Calculated properties

GGA-PBE run on SnSeO₅ (Pnma), with the lattice vectors of SnSO₅ (remark: doubtful: the gap is so narrow that the bands may be crossed or inverted) finished: computed band gap = 0.1 eV
r²SCAN+D3(BJ) run on AgAsSe₂ (R-3m), at a pressure of 0.5 GPa (remark: doubtful: the gap is so narrow that the bands may be crossed or inverted) finished: computed band gap = 0.0 eV; vs experiment: AgAsSe2 (rocksalt (B1), Fm-3m) at ambient pressure: band gap 0.9 eV
GGA-PBEsol run on AgNa₄F₃Br₂ (Immm), ε_[010] = +1%, uniaxial finished: computed band gap = 1.6 eV
DFT-LDA run on Mn₂Sb₂Te₅ (P-3m1), shear strain of +4.5% between the [1-100] and [0001] directions finished: computed band gap = 0.0 eV
PBE+U run on LiAlSn2O6 (R3) finished: computed band gap = 2.5 eV
rev-vdW-DF2 run on W₃N₈ (Cmmm), +0.5% (100) biaxial strain finished: computed band gap = 0.0 eV
GW (G₀W₀@PBE) run on Ge2SSe (P21/m), +0.75% uniaxial strain along [010] finished: computed band gap = 1.2 eV; vs experiment: unstrained Ge2SSe (alloy, Pnma): band gap 1.38 eV (polarised absorption and photoreflectance)
AM05 run on Li₆CS (P-6m2), +3% (0001) biaxial strain finished: computed band gap = 0.0 eV
HSE06 hybrid DFT run on Al3PAsSb (P3m1), on the lattice of Ga3PAsSb finished: computed band gap = 1.3 eV
HSE06 hybrid DFT run on MoSeTe, nanosheet finished: computed band gap = 1.8 eV
BLYP run on Si₃C (P3m1), at a pressure of 1.5 GPa finished: computed band gap = 0.0 eV
PBE+SOC run on ordered Ga₀.₇₅Al₀.₂₅ (P4/mmm) finished: computed band gap = 0.0 eV
PBEsol+D3(BJ) run on ordered In₀.₂₅Ga₀.₇₅P₀.₇₅Sb₀.₂₅ (Pmm2), ε_[100] = -2.4%, uniaxial finished: computed band gap = 0.0 eV
GLLB-SC run on AlB₃N₄ (Pmm2), at a pressure of 4 GPa finished: computed band gap = 4.2 eV
r2SCAN meta-GGA run on ordered Sn₀.₅Ge₀.₅Sb₂Se₄ (P2/m) finished: computed band gap = 0.0 eV
optB88-vdW run on AlB₅P₆ (Amm2) (remark: doubtful: the gap is so narrow that the bands may be crossed or inverted) finished: computed band gap = 0.1 eV
AM05 run on ordered Ge₀.₁₈₇₅Si₀.₈₁₂₅ (Cm) finished: computed band gap = 0.5 eV
DFT-LDA run on MoSnMn₂O₇ (Cm), +2% (001) biaxial strain finished: computed band gap = 0.3 eV
HSE06@PBE run on magnesium orthostannate (Fd-3m), with the lattice vectors of Mg₂GeO₄ finished: computed band gap = 4.3 eV
GW (G₀W₀@PBE) run on TiSi₂C₃ (P6₃mc) finished: computed band gap = 1.7 eV
TPSS run on MoTaHfC₃ (P-3m1), P-3m1 site ordering, fraction of unlike pairs = 33% finished: computed band gap = 0.0 eV
PBE0@PBE run on Al2InGaS6 (R3) finished: computed band gap = 3.0 eV
r2SCAN meta-GGA run on 3R-molybdenum disulphide, ε_[11-20] = +1.2%, uniaxial finished: computed band gap = 0.9 eV
GGA-PBEsol run on MgGeO₂ (P4/nmm) finished: computed band gap = 1.4 eV
GGA-PBEsol run on Ge4WSiO8 (P2/m) finished: computed band gap = 0.0 eV
GGA-PBEsol run on ordered In₀.₅Ga₀.₅As₀.₅Sb₀.₅ (Pm), with the lattice vectors of InGaPSb finished: computed band gap = 0.0 eV
GGA-PBE run on neodymium oxychloride (Cmme), uniaxial strain ∥ [100]: +2%, transverse dimensions constant finished: computed band gap = 0.5 eV; vs experiment: NdOCl (P4/nmm): band gap 4.57 eV (nanostructure)
HSE06 hybrid DFT run on SnMnCl₆ (R3), +2% (0001) biaxial strain finished: computed band gap = 3.2 eV
r²SCAN+rVV10 run on bismuth selenoiodide (Pnma), with the lattice vectors of BiSI finished: computed band gap = 1.8 eV; vs experiment: unstrained BiSeI (Pnma): optical gap 1.28 eV (optical absorption)
RPBE run on IrPdRuSi₆ (P3m1) finished: computed band gap = 0.0 eV
HSE06@PBE run on ZnCa₅O₆ (P-6m2), +3% (0001) biaxial strain finished: computed band gap = 3.6 eV
GW (G₀W₀@PBE) run on aluminum oxide (R-3), shear strain of +4.5% between the [1-100] and [0001] directions finished: computed band gap = 8.4 eV; vs experiment: unstrained Al2O3 (phase not stated): band gap 8.86 eV